First-principles data

1. ScIn<sub>4</sub>GaN<sub>6</sub> in P3, neutral Ga<sub>In</sub> center (site 1 of 2), pure-element reservoirs, 36-atom supercell: GAM (remark: doubtful: it includes the strain energy of another functional's geometry) defect formation energy -1.45 eV
2. Zr<sub>2</sub>TaSe<sub>6</sub> in R-3, two-dimensional structure, number of layers: 2: rVV10 cleavage energy 0.45 J/m²
3. Zr<sub>4</sub>CoAg in P4/mmm: PBEsol+DMFT largest lasting moment of a d shell in the paramagnet 0.665 μB, largest instantaneous moment of a d shell 1.544 μB
4. ZrRh<sub>3</sub>Zn<sub>2</sub> in P-3m1, neutral V<sub>Zn</sub> center (site 1 of 3), 36-atom supercell: r²SCAN density of states within about 0.4 eV of the Fermi level 0.393 states/eV per atom
5. Zr<sub>2</sub>SbP in P6<sub>3</sub>/mmc, Sc<sub>Zr</sub> center, 1-in-16 replacement: r²SCAN density of states within about 0.4 eV of the Fermi level 0.351 states/eV per atom
6. Hf<sub>2</sub>Sn<sub>2</sub>S<sub>5</sub>Se<sub>3</sub> in Pm: rev-vdW-DF2 energy of formation -1.00 eV per atom
7. Pb4SSe2Te in P2/m, Sb substituting for Te, 1 in 4: BEEF-vdW (remark: doubtful: it includes the strain energy of another functional's geometry) substitution energy 1.48 eV
8. InGa<sub>4</sub>BP<sub>6</sub> in Cm: MACE-MPA-0 (machine-learned potential) volume 20.3 Å³ per atom
9. Mn<sub>2</sub>Sn<sub>3</sub>O<sub>8</sub>(110) surface in C2/m, 10.5 Å slab: PBEsol+DMFT largest lasting moment of a d shell in the paramagnet 4.873 μB, largest instantaneous moment of a d shell 4.886 μB
10. Pt2Si3 in P63/mmc, (10-10) surface, 13.5 Å film: r²SCAN mean distance to the nearest neighbour 2.418 Å, distance between the film's outermost nuclei 12.30 Å, shortest distance between two atoms 2.282 Å
11. TiV<sub>2</sub>Se<sub>6</sub>, two-dimensional structure: r²SCAN (remark: doubtful) work function 5.25 eV
12. WRh<sub>8</sub> in I4/mmm: PBEsol bulk modulus 300 GPa
13. Ca2Pt4GaSn3 in P-4m2, neutral H interstitial, 30-atom cell: HSE06 density of states within about 0.4 eV of the Fermi level 0.354 states/eV per atom
14. barium tellurate (BaTeO<sub>4</sub>) in P2<sub>1</sub>/c: r²SCAN0 theoretical widest gap near the Fermi level 5.644 eV, theoretical gap between filled and empty levels 5.644 eV
15. strontium pyroniobate (Sr<sub>2</sub>Nb<sub>2</sub>O<sub>7</sub>) in C2/m, neutral V<sub>Sr</sub> center, 33-atom supercell: r²SCAN net spin moment of the cell 2 μB, largest spin moment on one atom 0.770 μB
16. YAgAl(10-10) surface in P-62m, 6.2 Å slab: WC work function 2.54 eV
17. Sr<sub>2</sub>PtNi<sub>3</sub>Sb<sub>4</sub> in P-4m2, neutral Sb<sub>Ni</sub> center (5-fold site), 30-atom supercell: r²SCAN mean outward shift of the defect site's first shell of neighbours 0.293 Å, largest shift of a host atom 0.734 Å
18. Cs3Ag2Cl3Br2 in I4/mmm: HSE06 theoretical band gap 3.02 eV
19. Cd<sub>2</sub>GeAs<sub>4</sub> in Pnma, Na<sub>Cd</sub> center, 1-in-8 replacement: PET-OMAD-S (machine-learned potential) substitution energy -0.23 eV
20. MnAsSe<sub>4</sub>, two-dimensional structure: GAM density of states within about 0.4 eV of the Fermi level 0.332 states/eV per atom, spin polarisation near the Fermi level 13.99 %, largest spin moment on one atom 3.115 μB
21. CaLaCo4P4 in P4/mmm: vdW-DF-C09 net moment 0.21 μB per atom
22. InGa<sub>3</sub>V<sub>4</sub>O<sub>16</sub> in C2: SCAN+rVV10 mean electron mass 1.70 electron masses
23. wurtzite zinc selenide in P6<sub>3</sub>mc, Pt<sub>Zn</sub> center, 1-in-18 replacement: r²SCAN+rVV10 net spin moment of the cell 2 μB, largest spin moment on one atom 0.869 μB
24. K<sub>2</sub>NaNbSe<sub>4</sub>(001) surface in I-42m, 10.9 Å slab: PET-MAD-S 1.6 (machine-learned potential) surface energy 0.29 J/m²
25. Ca<sub>2</sub>La<sub>3</sub>Ir<sub>2</sub> in C2/m: SevenNet-0 (machine-learned potential) volume 30.5 Å³ per atom
26. ScPdNi<sub>4</sub> in F-43m: HSE06 density of states within about 0.4 eV of the Fermi level 0.666 states/eV per atom
27. YNiAl<sub>3</sub>(001) surface in Pnma, 10.6 Å slab: PBEsol density of states within about 0.2 eV of the Fermi level 0.482 states/eV per atom
28. TiNbSn4 in I4/mcm, Mo substituting for Nb, 1 in 4: WC density of states within about 0.4 eV of the Fermi level 0.638 states/eV per atom
29. GdNbO4 in P2/c: HSE03 theoretical band gap 4.63 eV [experiment: GdNbO4 (monoclinic fergusonite, C2/c): band gap 4.93 eV (powder, UV-vis diffuse reflectance)]
30. Cs<sub>2</sub>CuMnCl<sub>6</sub> in I4/mmm: SevenNet-0 (machine-learned potential) bulk modulus 16 GPa
31. Ca<sub>2</sub>RuZn<sub>6</sub>(0001) surface in P-3m1, 11.6 Å slab: r²SCAN work function 3.81 eV
32. La<sub>2</sub>Ir<sub>3</sub>RhSi<sub>4</sub> in C222, As<sub>Si</sub> center (next to 4 Ir and 1 Si), 1-in-12 replacement: r²SCAN density of states within about 0.4 eV of the Fermi level 0.383 states/eV per atom